First-principles data

crystal	symmetry	system	theory	remark	result	measured
pyrite-type SiN2	-	ε_biax = -2.4% in the (001) plane	HSE06+BSE	-	RI at 589 nm (incl. excitons) 2.281	-
Bi2S3 (bismuth(III) sulfide)	P-421c, tetragonal	-	DFT-PBEsol	-	cell volume per atom 27.4 A^3/atom	Bi2S3 (Pnma): volume 25.35 Å³/atom (diffraction)
In2Sc3Ga2P7	I4mm, tetragonal	-	vdW-DF-C09	doubtful: it includes the strain energy of another functional's geometry	ΔE_f -0.62 eV atom⁻¹	-
RhCuF6	Cm, monoclinic	-	SevenNet-l3i5 (machine-learned potential)	doubtful: it includes the strain energy of another functional's geometry	total energy minus that of the C2/m configuration in which 100% of pairs are unlike 48.99 meV/atom	-
ZrV3Rh12	Im-3m	-	PET-MAD-S 1.6 (machine-learned potential)	-	K_0 231 GPa	-
TiTa2W5	Pm	-	PBEsol+DMFT	-	largest screened d-shell local moment in the paramagnetic phase 0.140 μ_B; max. d-shell μ_inst 1.588 μ_B; quasiparticle mass renormalisation 1.035	-
BaRu2Ge2	Fddd, orthorhombic	ε_biax = +1.5% in the (010) plane	DFT-r2SCAN	-	mean density of states in a window of roughly ±0.2 eV centred on E_F 0.269 states/eV per atom; energy relative to the unstrained structure 5.046 meV/atom; mean in-plane stress σ_∥ (positive = tensile) 2.517 GPa	-
Ag3Cu3Ga2	Pmmm, orthorhombic	-	WC	-	mean density of states in a window of roughly ±0.2 eV centred on E_F 0.303 states/eV per atom	-
Zn2VSe4	I-4, tetragonal	ε_biax = +2.4% in the (001) plane	DFT-r2SCAN	-	mean density of states in a window of roughly ±0.2 eV centred on E_F 0.286 states/eV per atom; spin polarisation near the Fermi level 100 %; largest single-site spin moment (m_max) 1.260 μ_B; energy relative to the unstrained structure 4.513 meV/atom; mean in-plane stress σ_∥ (positive = tensile) 1.276 GPa	-
Rh3Ga	Fm-3m, cubic	-	WC	-	mean density of states in a window of roughly ±0.2 eV centred on E_F 2.030 states/eV per atom; average v_F 1.577 10⁵ m/s; largest single-site spin moment (m_max) 0.000 μ_B	-
Co2PdCu2	C2/m, monoclinic	-	PET-OMat-S (machine-learned potential)	-	Hill-averaged shear modulus G_H 60.48 GPa; Young's modulus (Voigt–Reuss–Hill average) 161.6 GPa; ν (Hill average) 0.336; isotropic aggregate V_P 5.059 km s⁻¹; speed of sound (shear waves, polycrystal) 2.517 km s⁻¹; Debye temperature from elastic constants 365.0 K	-
VMo2Si3C6	P3m1, trigonal	under uniaxial strain of +2% in the [1-100] direction	DFT-HSE06	-	calculated energy gap 0.00 eV	-
FeNi2	P-3m1, trigonal	-	MACE-MPA-0 (machine-learned potential)	-	lowest zone-center optical phonon frequency (negative if imaginary) 112.0 cm-1	-
KLaO2	P63/mmc, hexagonal	-	rev-vdW-DF2	doubtful	electron effective mass 0.53 mₑ	-
Zr3Ge4	Cmcm, orthorhombic	-	MACE-MPA-0 (machine-learned potential)	-	ΔE_f -0.66 eV atom⁻¹	-
InI3 (indium(III) iodide)	-	isolated sheet	DFT-PBEsol	-	electron effective mass 1.09 mₑ	-